Simulation summary

DFT-r2SCAN run on LaGe5 [Immm] finished: lattice constant a = 3.982 Å, lattice constant b = 6.332 Å, lattice constant c = 10.08 Å, density = 6.562 g/cm³, mean distance to the nearest neighbour = 2.687 Å, shortest distance from La to its first shell of neighbours = 3.166 Å; vs experimental value: a = 4.029, b = 6.307, c = 9.978 Å (single crystal, single-crystal X-ray diffraction, on the paper's own axes)
PET-OMAD-S (machine-learned potential) run on B2 YRh [Pm-3m] finished: longitudinal speed of sound in a polycrystal = 4.295 km/s, transverse speed of sound in a polycrystal = 1.948 km/s, elastic Debye temperature = 243.8 K
r²SCAN+D4 run on InGa2N2As [Imm2] (remark: doubtful: it includes the strain energy of another functional's geometry) finished: formation energy = -0.24 eV per atom
PET-OMAD-S (machine-learned potential) run on YPd4CuGa2 [P4/mmm] finished: formation energy = -0.63 eV per atom
rev-vdW-DF2 run on CuNb2Sb3 [P-4m2], +1.5% uniaxial strain along [001], other dimensions held finished: density of states within about 0.2 eV of the Fermi level = 0.624 states/eV per atom, energy relative to the unstrained cell = 3.070 meV/atom, uniaxial stress, positive in tension = 3.243 GPa
HISS run on TiTaGe [P4/nmm] finished: computed band gap = 0.00 eV
r²SCAN+D3(BJ) run on SnInBiSe [P3m1] finished: volume = 33.2 Å³ per atom
DFT-r2SCAN run on Pt5Cd [C2/m] finished: lowest optical phonon at the zone centre (negative if imaginary) = 77.58 cm⁻¹
DFT-HSE06 run on Hf3Ta5V4 [I4mm] finished: density of states within about 0.4 eV of the Fermi level = 0.890 states/eV per atom, energy of mixing from Ta2V and Hf2V in the P4/nmm structure = 44.18 meV/atom
vdW-DF3-opt1 run on Ag2ZnSnS4 [I-42m], biaxially strained by +1% in the (110) plane, cell otherwise fixed finished: energy relative to the unstrained cell = 1.270 meV/atom, mean in-plane stress, positive in tension = 1.443 GPa
DFT-PBEsol run on KClF2 [R-3m] finished: electron effective mass = 1.27 electron masses
DFT-r2SCAN run on MgTl2Se4 [P-42m] finished: hole mass (harmonic mean over directions) = 0.253 m_e
DFT-PBEsol run on SrAu2Ga [R-3m] finished: lowest optical phonon at the zone centre (negative if imaginary) = 60.43 cm⁻¹
DFT-PBEsol run on PdPt2Bi2 [R-3m], (0001) plane strained biaxially by -1% finished: volume = 20.7 Å³ per atom
AM05 run on ordered Mo0.5W1.5Ta [Amm2] finished: computed band gap = 0.00 eV
PET-OMat-S+D3(BJ) (machine-learned potential) run on ordered Sr0.5Ca0.5O [R-3m] finished: lowest optical phonon at the zone centre (negative if imaginary) = 138.7 cm⁻¹, mean lattice thermal conductivity at 300 K = 8.865 W/(m K), lattice thermal conductivity across the c axis at 300 K = 8.969 W/(m K), lattice thermal conductivity along the c axis at 300 K = 8.656 W/(m K), mean lattice thermal conductivity at 300 K with a single isotope of each element = 8.926 W/(m K)
DFT (LDA) run on TaRu2Cu [I-4m2] finished: volume = 13.6 Å³ per atom
DFT-r2SCAN run on MnFe2Ni [P4/mmm], external pressure of 2.5 GPa (remark: without LO-TO splitting) finished: highest zone-center phonon = 315 cm⁻¹
revTPSS run on W2RuNi [Pmm2], +2% uniaxial strain along [001] (remark: doubtful: the average over energy may be far from the value at the Fermi level itself, and can even change the other way) finished: density of states within about 0.2 eV of the Fermi level = 0.947 states/eV per atom
DFT (LDA) run on InAl2P2N [Imm2] finished: formation energy = -0.62 eV per atom
DFT-r2SCAN run on ordered Hg0.75Zn0.25Se [R3m], biaxially strained by +2% in the (11-20) plane, cell otherwise fixed finished: computed band gap = 0.00 eV
r²SCAN+D3(BJ) run on Bi3SbS4Te2 [Cm] (remark: doubtful) finished: mean electronic relative permittivity = 15.88, long-wavelength refractive index (mean over directions) = 3.985
PBEsol+D3 run on Mg2HgS3 [Cc] finished: formation energy = -1.20 eV per atom
DFT-r2SCAN run on Cu2Al2SO3 [Pm] (remark: doubtful) finished: hole mass (harmonic mean over directions) = 0.742 m_e